Simulation summary

r²SCAN run on rutile VO2 (P4_2/mnm) finished: formation energy from the elements = -2.62 eV per atom [measured: formation enthalpy = -713 kJ/mol (tetragonal)]
G0W0@r2SCAN run on cubic WNa2O4 (Fd-3m), start: r²SCAN finished: lowest direct r2SCAN+G0W0 bandgap = 7.87 eV, smallest vertical gap minus band gap by single-shot GW on r2SCAN orbitals = 0.00 eV
LDA run on rhombohedral Ba3NaSbO6 (R-3c) finished: density ρ = 6.26 g cm⁻³
r2SCAN+rVV10 run on cubic HfRb2I6 (Fm-3m) finished: net magnetization = 0.00 Bohr magnetons per atom
optB86b-vdW run on Rb2K2In2O3 (P-1) finished: volume = 24.6 A^3/atom
TASK run on rhombohedral SnHgCl6 (R-3) finished: theoretical band gap = 2.33 eV
PBEsol run on Si(001) + 1 Cl + 3 Ge + 2 Si (structure 634335) finished: E − E_initial = 0.86 eV
r²SCAN run on tetragonal VO5P (P4/nmm) finished: volume = 11.8 A^3/atom [measured: VO5P (Pnma): volume = 11.87 Å³/atom (diffraction)]
PBE run on (311)-oriented antifluorite PbMg2 surface finished: γ_surf = 0.50 J m⁻²
r²SCAN run on monoclinic CsSb2F7 (C2/c) finished: formation energy from the elements = -2.66 eV per atom
r2SCAN run on 4H-SiC:Al,Ge ([Al] = 10^20.1 cm⁻³, [Ge] = 10^19.8 cm⁻³, growth temperature 1525 °C, anion share 1) finished: log₁₀ of the hole density in cm⁻³ = 19.57, decimal logarithm of the compensation charge density in cm⁻³ = 15.25, supersaturation in energy terms = 0.102 eV
r2SCAN, averaged at 300 K run on cubic TlNaCs2F6 (Fm-3m) finished: mean hole effective mass mh* = 17.31 mₑ